First-principles data

Crystal, Symmetry, System, Method, Remark, Result, measured
Rb2Na2HgAs2, "R-3m, #166", -, PET-MAD-S 1.6 (machine-learned potential), -, softest optical mode frequency at q = 0 (negative if unstable) 25.26 cm^-1, -
SnGeSi6, R3m, -, r2SCAN meta-GGA, -, atomic volume 22.0 A^3/atom, -
CdBe7S5Se3, "P3m1, #156", +0.5% equibiaxial strain in (0001), HSE06 hybrid DFT, -, theoretical VBM–CBM gap 2.89 eV, -
CsRb2Na3Bi2, "R-3m, #166", -, PBEsol+D3, doubtful: the gap is so narrow that the bands may be crossed or inverted, theoretical VBM–CBM gap 0.09 eV, -
TaTiAu8, "Cmmm, #65", -, DFT (PBEsol), -, bulk modulus B0 176 GPa, -
LaY3Sb2Se2, "Pm, #6", -, r2SCAN meta-GGA, -, cell length a 7.419 angstrom; unit cell dimension b 4.310 angstrom; lattice parameter c 7.466 angstrom; ρ_calc 5.958 g/cm3; mean nearest-neighbour distance 2.988 angstrom; conventional unit-cell parameter β 109.5 deg, -
BaSrPt2O6, "Amm2, #38", -, r2SCAN meta-GGA, without LO-TO splitting, top zone-centre optical mode 630 cm^-1, -
tin diiodide (SnI2), "P3m1, #156", under +3.38% shear between [0001] and [1-100], rVV10, without LO-TO splitting, top zone-centre optical mode 143 cm^-1, -
CaO2, C2/c, +1% uniaxial strain along [010], r²SCAN+D4, -, static k value 8.9, -
HfV3Ga2N2, "P3m1, #156", -, DFT (PBEsol), -, softest optical mode frequency at q = 0 (negative if unstable) 84.28 cm^-1; basal-plane resistivity due to electron-phonon scattering at 300 K 36.89 μΩ-cm; phonon-limited resistivity along the c axis at 300 K 230.4 μΩ-cm; λep 0.594; electron mean free path at 300 K 2.608 nm, -
LaZnHfAs3, P21/m, -, PET-OMat-S (machine-learned potential), -, heat of formation -0.92 eV/atom, -
Ti2FeSn3, "Cmmm, #65", -, DFT (PBEsol), not the ground state, bulk modulus B0 98 GPa, -
3R-copper indium oxide, -, under +3.6% shear between [0001] and [1-100], LDA+U, without LO-TO splitting, top zone-centre optical mode 680 cm^-1, "unstrained CuInO2 (3-layer polytype, R-3m): highest zone-centre phonon 678 cm⁻¹ (powder, Raman)"
SiGe, "P-3m1, #164", +1.5% equibiaxial strain in (0001), TPSS, -, atomic volume 21.7 A^3/atom, -
RhCuAg3, "Cm, #8", -, r2SCAN meta-GGA, -, heat of formation 0.18 eV/atom, -
PdPtGe2, "Pmn21, #31", -, r2SCAN meta-GGA, -, "near-Fermi-level density of states (DOS, window half-width ≈ 0.4 eV) 0.268 states/eV per atom; max. Γ phonon freq. (computed cell) 246.3 cm^-1; ΔH_mix relative to PtGe (Pnma) and PdGe (Pnma) -14.36 meV per atom", -
AsTe3, "P4/mmm, #123", -, DFT-LDA, -, theoretical VBM–CBM gap 0.00 eV, -
AlB2N3, "Cmc21, #36", -, DFT (PBEsol), -, "softest optical mode frequency at q = 0 (negative if unstable) 208.9 cm^-1; lattice thermal conductivity at 300 K, averaged over x, y and z 123.0 W/(m·K); mean phonon thermal conductivity κph at 300 K, excluding phonon-isotope scattering 128.9 W/(m·K)", -
Cu3Ga2Al, P4/mmm, on the lattice of Ni3Ga2Al, r²SCAN-L, -, theoretical VBM–CBM gap 0.00 eV, -
InGaAt6, "C2, #5", -, HSE06+D3(BJ), without LO-TO splitting, top zone-centre optical mode 166 cm^-1, -
ScInPbCl6, "P312, #149", -, DFT (PBEsol), -, atomic volume 30.8 A^3/atom, -
Mn5Pt, "Cmmm, #65", -, rVV10, -, net spin moment 0.44 μ_B/atom, -
Zr2SnSe3Te3, P3m1, -, r²SCAN+rVV10, -, heat of formation -0.99 eV/atom, -
YPdCdGe2, "I-4m2, #119", -, r2SCAN meta-GGA, -, ρ_calc 7.740 g/cm3; mean nearest-neighbour distance 2.648 angstrom; cell length a 4.163 angstrom; lattice parameter c 11.21 angstrom; mean distance between the cadmium site and the 4 closest atoms 2.627 angstrom, -
TiIr5P, "P4/mmm, #123", -, TPSS, doubtful: it includes the strain energy of another functional's geometry, heat of formation -0.55 eV/atom, -
Ga2AlN2As, Cm, on the lattice of Ga2AlN2P, HISS+SOC, doubtful, theoretical VBM–CBM gap 0.54 eV, -
NaBrF2, "P63/mmc, #194", at 4 GPa, HSE06 hybrid DFT, -, theoretical VBM–CBM gap 2.92 eV, -
RbKTeSe, "P3m1, #156", -, HSE06 hybrid DFT, -, cell length a 5.501 angstrom; lattice parameter c 6.351 angstrom; ρ_calc 3.304 g/cm3; mean nearest-neighbour distance 3.054 angstrom; mean Te NN distance 2.600 angstrom, -
Pb2Ge3Si3, "Pm, #6", -, r2SCAN meta-GGA, -, avg. distance from Pb to its 4 NNs 2.711 angstrom, -
Ta2Nb2CN3, "Pmm2, #25", -, PET-OMat-S (machine-learned potential), -, softest optical mode frequency at q = 0 (negative if unstable) 115.7 cm^-1, -
Sr3InO, Pm-3m, -1% biaxial strain in the (001) plane, DFT (PBEsol), -, bulk resistivity at room temperature 88.7 μΩ-cm, -
RbLi2SbBr6, "R-3, #148", -0.8% equibiaxial strain in (0001), DFT (PBEsol), -, softest optical mode frequency at q = 0 (negative if unstable) 39.58 cm^-1, -